Rb5AuI4 (I4/mmm), (001) biaxial strain, ε∥ = +1.5%, ε⊥ = 0
functional: r²SCAN
lowest ω_opt(Γ) (< 0 if imaginary): 13.92 1/cm
average high-frequency dielectric constant: 2.748
n_avg (long-wavelength limit, mean over directions): 1.658
ne − no: -0.001

ZrTiTa4Mo6 (C2/m), at a pressure of 5 GPa
functional: WC
density of states N(E) averaged over approximately EF ± 0.4 eV: 0.992 states/eV per atom

ordered In0.25Al0.75P (Pmm2), constrained to the InAl3As4 lattice
functional: r²SCAN
lowest ω_opt(Γ) (< 0 if imaginary): 89.98 1/cm

BaPd3Ga2 (P6/mmm)
functional: HSE
E_form: -0.9 eV atom⁻¹

ordered Sn0.3Si0.7 (I-4m2), at a pressure of 1 GPa
functional: r²SCAN
lowest ω_opt(Γ) (< 0 if imaginary): 36.58 1/cm

CaMg2BiAs (P3m1)
functional: HSE12s
calculated lowest direct band-gap energy E_dir: 1.160 eV

BeMg2CdTe4 (Cm)
functional: r²SCAN
average high-frequency dielectric constant: 5.999
n_avg (long-wavelength limit, mean over directions): 2.449

Mg3Ag2In (P4/mmm)
functional: r²SCAN+SOC
density of states N(E) averaged over approximately EF ± 0.2 eV: 0.257 states/eV per atom

ordered Rb2S0.5Te0.5 (R-3m)
functional: GGA-PBEsol
remark: without LO-TO splitting
highest phonon wavenumber at q = 0 (without LO–TO splitting): 160 1/cm

Cs2PtSSe (Imm2)
functional: LDA
V/N: 28 A^3/atom

MgAgAs (P4/nmm)
functional: HSE
lowest ω_opt(Γ) (< 0 if imaginary): 67.91 1/cm

rutile germanium(IV) oxide (P4_2/mnm), +0.8% [110] uniaxial strain
functional: rigid-ion Morse (force field)
V/N: 9 A^3/atom
experiment: unstrained GeO2 (P42/mnm): volume 9.21 Å³/atom (diffraction)